{"compound": "B2 RuGa", "method": "r2SCAN meta-GGA", "atomic volume [Å^3/atom]": 13.5, "experiment": "volume 13.64 Å³/atom (diffraction)"}
{"compound": "CaPd5 intermetallic", "space_group": "P6/mmm, hexagonal", "system": "using the CaCu5 cell parameters", "method": "CHGNet 0.3.0 (machine-learned potential)", "bulk elastic modulus [GPa]": 311}
{"compound": "CaPbTi2O6", "space_group": "P4/mmm", "method": "rSCAN", "remark": "doubtful", "direction-averaged hole mass mh (harmonic mean) [mₑ]": 1.389}
{"compound": "CdSn3Cu2O6", "space_group": "P4mm", "method": "PBE+D3(BJ)", "density [g/cm3]": 6.489, "mean nearest-neighbour (NN) spacing [Å]": 2.108, "unit-cell parameter a [Å]": 3.885, "lattice constant c [Å]": 11.73, "average Cu-site bond length (4 nearest neighbors) [Å]": 1.963}
{"compound": "orthorhombic MgSnN2", "method": "HSE06@PBE", "theoretical minimum direct band gap [eV]": 2.208, "experiment": "MgSnN2 (alloy, Fm-3m): band gap 2.3 eV"}
{"compound": "Ti5SiN8", "space_group": "I-4, tetragonal", "method": "DFT (PBE)", "direction-averaged hole mass mh (harmonic mean) [mₑ]": 1.595}
{"compound": "MgCu3O4", "space_group": "Pm", "method": "DFT (PBEsol)", "density of states N(E) averaged over approximately EF ± 0.2 eV [states/eV per atom]": 0.854}
{"compound": "Zr3Si3N8", "space_group": "P-6", "method": "r2SCAN meta-GGA", "remark": "doubtful", "direction-averaged hole mass mh (harmonic mean) [mₑ]": 3.354}
{"compound": "strontium zirconium titanium oxide (Sr2ZrTiO6)", "space_group": "Pmm2, orthorhombic", "method": "rSCAN", "remark": "doubtful", "direction-averaged hole mass mh (harmonic mean) [mₑ]": 1.465}
{"compound": "GeSi2O6", "space_group": "C2, monoclinic", "system": "biaxially strained by +1% in the (001) plane, cell otherwise fixed", "method": "DFT (PBE)", "strain-induced change in total energy [meV/atom]": 0.432, "mean in-plane stress (negative in compression) [GPa]": 0.845}
{"compound": "Al2PSb", "space_group": "R3m", "method": "GLLB-SC", "remark": "doubtful", "me* [mₑ]": 0.19}
{"compound": "Sn2Ge5Si5", "space_group": "P3m1, trigonal", "method": "GFN1-xTB (tight binding)", "remark": "without LO-TO splitting", "maximum zone-center phonon frequency (no LO-TO splitting) [cm^-1]": 385}
{"compound": "WMo3SeTe7", "space_group": "Pm", "method": "rev-vdW-DF2", "atomic volume [Å^3/atom]": 25.1}
{"compound": "Al2Se3", "space_group": "R3", "method": "DFT (PBEsol)", "me* [mₑ]": 0.18}
{"compound": "rock salt ScBi", "method": "DFT (PBE)", "remark": "without LO-TO splitting", "maximum zone-center phonon frequency (no LO-TO splitting) [cm^-1]": 184}
{"compound": "β-SnTe", "system": "under biaxial strain of -1% in the (110) plane", "method": "DFT (PBEsol)", "density [g/cm3]": 6.708, "mean nearest-neighbour (NN) spacing [Å]": 3.106, "shortest Sn–neighbor distance in the first coordination shell [Å]": 3.106, "largest Sn–ligand distance in the first coordination shell [Å]": 3.133, "out-of-plane strain normal to (110) [%]": 0.689, "experiment": "unstrained SnTe (Fm-3m): density 6.45 g/cm³ (298 K)"}
{"compound": "TlGaTe2", "system": "sheet, -1.5% uniaxial strain in its plane, at right angles to a shortest lattice vector", "method": "PET-OMat-S+D3(BJ) (machine-learned potential)", "strain-induced change in total energy [meV/atom]": 1.129, "uniaxial stress (tension positive) [N/m]": -0.617}
{"compound": "NbAl intermetallic", "space_group": "Cmmm, orthorhombic", "method": "DFT (PBE)", "vt (polycrystal) [km s⁻¹]": 3.443, "Debye temperature (elastic) [K]": 446.4}
{"compound": "NbWCo4 intermetallic", "space_group": "P-6m2, hexagonal", "method": "r2SCAN meta-GGA", "density [g/cm3]": 11.77, "mean nearest-neighbour (NN) spacing [Å]": 2.455, "unit-cell parameter a [Å]": 4.676, "lattice constant c [Å]": 7.639, "average Nb-site bond length (16 nearest neighbors) [Å]": 2.778}
{"compound": "Si5GeN8", "space_group": "Cc, monoclinic", "system": "-2.4% [100] uniaxial strain, lateral dimensions fixed", "method": "revPBE+D3(BJ)", "remark": "doubtful", "direction-averaged hole mass mh (harmonic mean) [mₑ]": 1.477}
{"compound": "SiGe", "space_group": "P3m1, trigonal", "system": "biaxially strained by +2% in the (10-10) plane, cell otherwise fixed", "method": "PET-MAD-S 1.6 (machine-learned potential)", "remark": "without LO-TO splitting", "maximum zone-center phonon frequency (no LO-TO splitting) [cm^-1]": 468, "experiment": "Si0.5Ge0.5 (diamond-type random alloy, Fd-3m): highest zone-centre phonon 490 cm⁻¹ (film, 300 K, Raman scattering)"}
{"compound": "Ga8SnGeO16", "space_group": "P-1, triclinic", "system": "under biaxial strain of -3% in the (010) plane", "method": "SCAN", "me* [mₑ]": 0.28}
{"compound": "BAlAsSb", "space_group": "P3m1, trigonal", "method": "PET-OMat-S (machine-learned potential)", "frequency of the lowest Γ-point optical mode (negative values denote imaginary frequencies) [cm^-1]": 73.58}
{"compound": "cobalt nickel telluride (CoNiTe2)", "space_group": "P-3m1, trigonal", "system": "+2% uniaxial strain parallel to [0001]", "method": "DFT (PBEsol)", "remark": "without LO-TO splitting", "maximum zone-center phonon frequency (no LO-TO splitting) [cm^-1]": 216}